Calculated properties

When monoclinic silver tin antimonide AgSn2Sb3(20-1) (space group Cc) is calculated with r²SCAN+rVV10, the surface energy is 0.6 J/m2.

We ran r²SCAN+rVV10 on the (110) surface of alpha-AgSbS2 (space group C2/c) and found that its surface energy is 0.5 J/m2.

When hexagonal boron monosulfide (space group P6_3/mmc) is calculated with optB86b-vdW, the density is 2.60 g/cm³ and the energy above competing phases is 9 meV/atom.

When monoclinic rubidium magnesium telluride Rb2Mg3Te4 (space group Pm) is calculated with r²SCAN+rVV10 (remark: without LO-TO splitting), the highest zone-center phonon is 302 cm-1.

When cubic strontium mercury titanium oxide SrHg3Ti4O12 (space group Im-3) is calculated with HSE06, the theoretical least direct gap is 3.06 eV.

We ran r2SCAN on hexagonal iron monoboride (space group P-6m2) and found that its volume is 8 Å³/atom. In experiments on FeB (Pnma), the volume is 8.23 Å³/atom (300 K, diffraction).

When a (10-12)-oriented surface of hexagonal Mo2Zn3Ga intermetallic (space group P6_3/mmc) is calculated with r2SCAN, the surface energy is 1.9 J/m2.

We ran r²SCAN+rVV10 on monoclinic bismuth orthoniobate (space group P2/c) and found that its shear modulus is 58 GPa and its Young's modulus is 153 GPa.

When tetragonal rhenium silicide Re5Si3 (space group I4/mcm) is calculated with r2SCAN, the density is 15.59 g/cm³, the energy above competing phases is 168 meV/atom, the cohesive energy is 6.57 eV/atom and the states at Fermi level is 0.62 per eV per atom. Measurements on Re5Si3 (phase not stated) find a density of 15.44 g/cm³ (X-ray).

We ran r2SCAN on TiGeO4 (space group P2/c) and found that its bulk modulus is 248 GPa.

We ran r2SCAN on tetragonal Ga4Sb3As(102) (space group I-42m) and found that its ionization potential is 4.8 eV.

We ran r2SCAN on monoclinic sodium silver gold oxide Na2AgAuO4 (space group P2/m) and found that its volume is 13 Å³/atom.